Computed values

At the PBEsol level, tetragonal NiRhMo2(100) surface [I4/mmm, No. 139] (thickness t = 5.6 Å) shows a surface energy of 3.11 J/m².
According to mBEEF, CsRbBi2S4 [C2] (remark: doubtful: it includes the strain energy of another functional's geometry) has a formation energy of -0.84 eV per atom.
According to r²SCAN, tetragonal PtTi(110) surface [P4/mmm, No. 123] (thickness t = 17.7 Å) has a mean distance to the nearest neighbour of 2.751 Å, a distance between the film's outermost nuclei of 16.22 Å and a shortest distance between two atoms of 2.684 Å.
According to HSE06, tetragonal ZnCaBa(110) surface [P4/mmm, No. 123] (thickness t = 8.2 Å) (remark: doubtful) has a density of states within about 0.2 eV of the Fermi level of 0.895 states/eV per atom.
At the PBEsol level, Ga5AlN2As4 [Cm] (remark: doubtful: it relaxed to a cell whose proportions differ from the given one's by over 8%) shows a density of states within about 0.4 eV of the Fermi level of 0.039 states/eV per atom.
According to HSE06, hexagonal Ru2B3 [P6_3/mmc, No. 194] has a density of states within about 0.4 eV of the Fermi level of 0.149 states/eV per atom.
According to PBEsol, hexagonal Ni3Pd3Ge2Si [P-62m, No. 189] has a formation energy of -0.57 eV per atom.
At the HSE06 level, trigonal Zn3Au2(11-20) surface [P-3m1, No. 164] (thickness t = 8.6 Å) shows a work function of 4.50 eV.
At the HSE06 level, the (001) surface of Cu7GaAl4 [P-1] (6.3 Å film) shows a theoretical band gap of 0.00 eV.
At the HSE06 level, the (010) surface of Hf2ZrTiN2 [Amm2] (15.0 Å film) shows a theoretical band gap of 0.00 eV.
At the r²SCAN level, Mg4In3 [P63/m] shows a lattice constant a of 8.366 Å, a lattice constant c of 5.307 Å, a density of 4.560 g/cm³, a mean distance to the nearest neighbour of 3.049 Å and a shortest distance between two atoms of 3.040 Å.
At the r²SCAN level, orthorhombic Cu3Y2Si [Fmmm, No. 69] shows a lattice constant a of 7.292 Å, a lattice constant b of 8.384 Å and a lattice constant c of 14.45 Å.
According to HSE06, an Ir-for-Ta substitution (Ir_{Ta}) (site 1 of 2) in triclinic TaBiO4 (substituted fraction x = 1/4) (remark: doubtful) has a theoretical widest gap near the Fermi level of 1.567 eV. In experiments on undoped TaBiO4 (P-1), the band gap is 3.06 eV (powder, UV-vis diffuse reflectance).
At the PBEsol level, trigonal Zn3NiRh2 [P-3m1, No. 164] shows a density of states within about 0.4 eV of the Fermi level of 0.543 states/eV per atom, a shear modulus (Hill average) of 74.21 GPa, a Young's modulus (Hill average) of 197.2 GPa, an elastic constant C11 of 319.7 GPa, an elastic constant C12 of 140.6 GPa and an elastic constant C13 of 112.8 GPa.
At the r²SCAN level, Zn4NiP7 [P1] (far pair) (remark: doubtful: the reference from which the result counts may be unsound) shows an interaction energy of the pair (negative for attraction) of -1.112 eV.
At the optB88-vdW level, a Sc-for-Ba substitution (Sc_{Ba}) (10-fold site) in monoclinic IrBaO3 [C2/c, No. 15] (substituted fraction x = 1/6) (remark: doubtful: it includes the strain energy of another functional's geometry) shows a substitution energy of 0.06 eV.
At the LDA level, Ba2SrAlO [P4/mmm] shows a formation energy of -1.38 eV per atom.
According to r²SCAN, rhombohedral Ga2Ag2Mg2Ba [R-3m, No. 166] has a lattice constant a of 4.563 Å, a lattice constant c of 27.17 Å, a density of 5.503 g/cm³, a mean distance to the nearest neighbour of 2.836 Å and a shortest distance between two atoms of 2.693 Å.
According to HISS, a neutral missing Sn atom (V_{Sn}) in orthorhombic Sn2Zn3O7 [Cmc2_1, No. 36] (supercell size: 48 atoms) has a theoretical gap between filled and empty levels of 2.103 eV, a net spin moment of the cell of 4 μB and a largest spin moment on one atom of 0.820 μB.
According to optPBE-vdW, orthorhombic ZrHf2CN2(100) surface [Immm, No. 71] (thickness t = 9.7 Å) has a theoretical band gap of 0.00 eV.
At the r2SCAN+rVV10 level, a neutral Se antisite on the W site (Se_{W}) (site 2 of 2) in trigonal CrW2S4Se2 [P3m1, No. 156] (supercell size: 36 atoms) (remark: doubtful: the cells may be in different spin or electronic states, so their differences needn't come from the stated change) shows a net spin moment of the cell of 8 μB and a largest spin moment on one atom of 2.364 μB.
At the PBEsol+SOC level, an Ag-for-Ge substitution (Ag_{Ge}) in tetragonal MgGeP2 [I-42d, No. 122] (12.5% Ag-doped) (remark: doubtful: the moment doesn't fit the electron count, so bands are partly filled on this k-mesh) shows a net spin moment of the cell of 0.885 μB, a largest spin moment on one atom of 0.081 μB and a largest orbital moment on one atom, in size of 0.007 μB.
According to HSEsol, monoclinic CuAgLa [C2/m, No. 12] has a density of states within about 0.2 eV of the Fermi level of 0.546 states/eV per atom.
According to r2SCAN+rVV10, the (10-10) surface of Zr3Co2PdAl3 [P-62m] (18.0 Å film) has a work function of 3.90 eV.